First-principles data

When SrZn(CO3)2 in #148 is calculated with r²SCAN, the average volume per atom is 11.6 Å3/atom.
Measurements on NaCuO2 (C2/m) find a volume of 11.45 Å³/atom (diffraction). When NaCuO2 in C2/m is calculated with r²SCAN, the average volume per atom is 11.3 Å3/atom.
We ran r2SCAN+rVV10 on chalcopyrite MgSnP2 and found that its average volume per atom is 24.8 Å3/atom.
Experimentally, HfZn2 (Fd-3m) has a volume of 16.34 Å³/atom (diffraction). When C36 Laves phase HfZn2 is calculated with r²SCAN, the average volume per atom is 16.1 Å3/atom.
When Y2GaS in #63 is calculated with r²SCAN, the average volume per atom is 22.5 Å3/atom.
When anti-Ruddlesden-Popper Sr4Sb2O in #139 is calculated with r2SCAN+rVV10, the average volume per atom is 30.2 Å3/atom.
When Ca5P8 in #12 is calculated with r2SCAN+rVV10, the average volume per atom is 22.2 Å3/atom.
We ran r²SCAN on BaMg2S3 in #71 and found that its average volume per atom is 23.3 Å3/atom.
In the lab, Tl2HgSnTe4 (I-42m) shows a volume of 31.54 Å³/atom (175 K, diffraction). When Tl2HgSnTe4 in #121 is calculated with r2SCAN+rVV10, the average volume per atom is 32.5 Å3/atom.
When Ti2ZnN in #194 is calculated with r²SCAN, the average volume per atom is 13.0 Å3/atom.
In experiments on CuInS2 (I-42d), the volume is 21.22 Å³/atom (diffraction). We ran HSE06 on chalcopyrite CuInS2 in I-42d and found that its average volume per atom is 21.5 Å3/atom.
We ran r²SCAN on sodium dititanate (Na2Ti2O5) in #12 and found that its average volume per atom is 13.5 Å3/atom.
Experiment gives Ba2ZrO4 (I4/mmm) a volume of 17.16 Å³/atom (diffraction). We ran r²SCAN on Ruddlesden-Popper Ba2ZrO4 and found that its average volume per atom is 17.1 Å3/atom.
We ran r2SCAN+rVV10 on SrYScTe4 in P2/m and found that its average volume per atom is 34.2 Å3/atom.
When WAl4 in #8 is calculated with r²SCAN, the average volume per atom is 15.8 Å3/atom.
When Sr2Fe4GeP3 in #99 is calculated with r²SCAN, the average volume per atom is 18.2 Å3/atom.
We ran r²SCAN on Dy4NiHg in #216 and found that its average volume per atom is 24.8 Å3/atom.
When Sr3CaTi4O12 in #5 is calculated with r²SCAN, the average volume per atom is 11.8 Å3/atom.
Measurements on InOF (Fddd) find a volume of 12.48 Å³/atom (diffraction). We ran r²SCAN on indium oxide fluoride (InOF) in #70 and found that its average volume per atom is 12.6 Å3/atom.
We ran r2SCAN+rVV10 on BaP3 in #12 and found that its average volume per atom is 24.2 Å3/atom.
In experiments on LiPdGa2 (Fm-3m), the volume is 13.87 Å³/atom (diffraction). When LiPdGa2 in #225 is calculated with r2SCAN+rVV10, the average volume per atom is 14.1 Å3/atom.
When CaAgF5 in #2 is calculated with r²SCAN, the average volume per atom is 15.7 Å3/atom.
We ran r²SCAN on Cu3Si in P63/mmc and found that its average volume per atom is 11.6 Å3/atom.
As measured, Ba2MgWO6 (Fm-3m) has a volume of 13.32 Å³/atom (diffraction). When double perovskite barium magnesium tungstate in #225 is calculated with r²SCAN, the average volume per atom is 13.3 Å3/atom.